{"compound": "HfZrN2", "space_group": "C2/m", "system": "+1% (001) biaxial strain", "method": "PET-OMAD-S (machine-learned potential)", "cell volume per atom [A^3/atom]": 11.7}
{"compound": "Sr2Ca2Sb2S", "space_group": "I4/mmm", "system": "shear strain of +2.25% between the [001] and [110] directions", "method": "hybrid DFT (HSE06)", "mean nearest-neighbour (NN) spacing [angstrom]": 2.922, "distance from calcium to the closest atom in its first coordination shell [angstrom]": 2.595, "maximum first-shell bond length around calcium [angstrom]": 2.595}
{"compound": "SnPb5Se5Te", "space_group": "P2/m", "system": "external pressure of 3 GPa", "method": "hybrid DFT (HSE06)", "remark": "doubtful: the gap is so narrow that the bands may be crossed or inverted", "theoretical band gap [eV]": 0.13}
{"compound": "YRu", "space_group": "Pm-3m", "method": "r2SCAN-L", "density of states within about 0.2 eV of the Fermi energy [states/eV per atom]": 0.793, "average vF [10⁵ m/s]": 5.983}
{"compound": "Pb2NiO3F", "space_group": "P4/nmm", "method": "DFT (r2SCAN)", "cell volume per atom [A^3/atom]": 13.9}
{"compound": "MgMnSe2", "space_group": "P4/mmm", "method": "MS-B86bl", "remark": "not the ground state", "cell volume per atom [A^3/atom]": 20.7}
{"compound": "Tl4CdHgSi2Se8", "space_group": "P-42m", "system": "with the lattice vectors of Tl4CdHgSi2Te8", "method": "GW (G0W0@r2SCAN)", "strong optical absorption onset E_onset at 10 μm⁻¹ [eV]": 2.425, "589 nm reflectivity [%]": 25.54, "real refractive index (589 nm)": 3.039, "real refractive index (193 nm)": 1.768, "extinction coefficient at 193 nm": 1.552}
{"compound": "InGa3PSb3", "space_group": "Amm2", "method": "rSCAN", "E_f [eV atom⁻¹]": -0.26}
{"compound": "HfNbSe4", "space_group": "P-3m1", "method": "optB88-vdW", "E_f [eV atom⁻¹]": -1.12}
{"compound": "Cu2Ir", "space_group": "Cmcm", "method": "MACE-MPA-0 (machine-learned potential)", "G_VRH [GPa]": 54.95, "VRH Young's modulus [GPa]": 150.2, "νH": 0.367, "polycrystalline longitudinal sound velocity [km s⁻¹]": 4.372, "isotropic aggregate VS [km s⁻¹]": 2.003, "Debye temperature (elastic) [K]": 286.5}
{"compound": "GaAl4N2As3", "space_group": "I-4m2", "system": "external pressure of 12 GPa", "method": "DFT-PBEsol", "cell volume per atom [A^3/atom]": 15.1}
{"compound": "Ti3TaNb2GeSi2", "space_group": "Imm2", "method": "PET-OMAD-S (machine-learned potential)", "E_f [eV atom⁻¹]": -0.68}
{"compound": "KCoF3 (potassium cobalt fluoride)", "space_group": "P4/mmm", "method": "DFT (r2SCAN)", "cell volume per atom [A^3/atom]": 13.1, "measured": "KCoF3 (Pm-3m): volume 13.49 Å³/atom (diffraction)"}
{"compound": "Sc2Rh4SnGe", "space_group": "P4/nmm", "method": "hybrid DFT (HSE06)", "bulk elastic modulus [GPa]": 182}
{"compound": "NaCaLuF6", "space_group": "P3", "method": "DFT (r2SCAN)", "CBM effective mass [m₀]": 0.55}
{"compound": "Hf3VFe4", "space_group": "P4/mmm", "method": "SevenNet-l3i5 (machine-learned potential)", "bulk elastic modulus [GPa]": 197}
{"compound": "Ca3YNP2", "space_group": "Immm", "system": "with the lattice vectors of Ca3LaNP2", "method": "HSEsol", "theoretical band gap [eV]": 1.39}
{"compound": "Ga5P3As2", "space_group": "C2", "system": "-3% (010) biaxial strain", "method": "GFN1-xTB (tight binding)", "cell volume per atom [A^3/atom]": 22.3}
{"compound": "C4H10Se", "space_group": "P21", "system": "at 2 GPa", "method": "optB88-vdW", "mh* (harmonic average over directions) [m₀]": 4.373}
{"compound": "Ti2PtNiSi2", "space_group": "R3m", "method": "DFT-PBEsol", "mh* (harmonic average over directions) [m₀]": 1.240, "G_VRH [GPa]": 82.67, "VRH Young's modulus [GPa]": 214.0, "stiffness matrix element C11 [GPa]": 287.1, "stiffness matrix element C12 [GPa]": 120.9}
{"compound": "Mn2Co3NiAu2N", "space_group": "Fmm2", "system": "-2.25% (001) biaxial strain", "method": "MACE-MPA-0 (machine-learned potential)", "cell volume per atom [A^3/atom]": 12.1}
{"compound": "La2Zn2Cu", "space_group": "C2/m", "method": "DFT-PBEsol", "theoretical band gap [eV]": 0.00}
{"compound": "Sn3SeTe2", "space_group": "I4/mmm", "method": "HSE03", "theoretical band gap [eV]": 0.00}
{"compound": "In2GaP2As", "space_group": "Cm", "method": "DFT (r2SCAN)", "E_f [eV atom⁻¹]": -0.40}